* Ca2CN2O (space group R-3m): MACE-MPA-0 (machine-learned potential) c44 14.98 GPa, VRH Poisson's ratio 0.341
* NbSi3CGe3 (space group R3m): PBEsol E_form 0.2 eV per atom
* Cd4TeSe3 (space group Pm-3m): SCAN DOS within ~0.2 eV of EF 0.232 states/eV per atom
* SrSbO3 (space group R-3): SevenNet-l3i5 (machine-learned potential) (remark: doubtful: the cell is unstable against strain in DFT) c44 34.49 GPa, VRH Poisson's ratio 0.344, polycrystalline longitudinal elastic wave velocity vl 5.500 km/s, polycrystalline transverse sound velocity 2.682 km/s, Debye temperature (elastic) 365.4 K
* CoAl2 (space group Fm-3m): LDA DOS within ~0.2 eV of EF 0.605 states/eV per atom, ⟨vF⟩ 5.828 10⁵ m/s, Voigt–Reuss–Hill shear modulus 55.63 GPa, E_VRH 146.4 GPa, c11 216.2 GPa, c12 90.56 GPa
* 2H-molybdenum ditelluride, +1% strain applied along the [11-20] axis: rev-vdW-DF2 average volume per atom 26 Å3/atom; vs lab value: unstrained MoTe2 (P63/mmc): volume = 24.96 Å³/atom (diffraction)
* BiMoN3 (space group Cmcm), -3% biaxial strain in the (001) plane: HISS average volume per atom 14 Å3/atom
* GaAl2B2As5 (space group R3m): r²SCAN average volume per atom 19 Å3/atom
* RbKBr2F2 (space group Cmcm), -1.5% biaxial strain parallel to (100): HSE06 theoretical minimum direct band gap 3.556 eV
* Sr2YLaIr (space group P4/mmm): HSE06 theoretical energy gap 0.0 eV
* CaLiLuIn (space group F-43m): HSE12s+SOC c44 40.57 GPa, VRH Poisson's ratio 0.198, polycrystalline longitudinal elastic wave velocity vl 3.889 km/s, polycrystalline transverse sound velocity 2.387 km/s, Debye temperature (elastic) 262.9 K
* Pt3S4Te2 (space group C2/m): rVV10 DOS within ~0.4 eV of EF 0.272 states/eV per atom, Voigt–Reuss–Hill shear modulus 25.64 GPa, E_VRH 64.57 GPa, VRH Poisson's ratio 0.259, polycrystalline longitudinal elastic wave velocity vl 3.129 km/s, polycrystalline transverse sound velocity 1.784 km/s
* Hf2Zr3Cu (space group P4/mmm): r²SCAN density 9.151 g/cm^3, mean NN distance 3.001 Å, lattice parameter along the a axis 3.180 Å, unit cell dimension c 12.45 Å, average Cu-site bond length (12 nearest neighbors) 2.964 Å
* GeS2 (space group P3121), -1.5% biaxial strain in the (0001) plane: HSE06 lattice parameter along the a axis 5.825 Å, unit cell dimension c 7.040 Å, density 3.293 g/cm^3, mean NN distance 2.225 Å, minimum distance from Ge to its nearest neighbors 2.225 Å, longest Ge bond length in the first coordination shell 2.234 Å; vs lab value: unstrained GeS2 (orthorhombic, Fdd2): density = 2.94 g/cm³ (single crystal)
* Ba2RuAlO6 (space group Fm-3m): HSE06 (remark: not the ground state) average volume per atom 12 Å3/atom
* NiCN2 (space group R-3m), -4.5% biaxial strain in the (0001) plane, other dimensions held: HSE06 (remark: doubtful: two programs disagree under PBEsol) theoretical energy gap 2.9 eV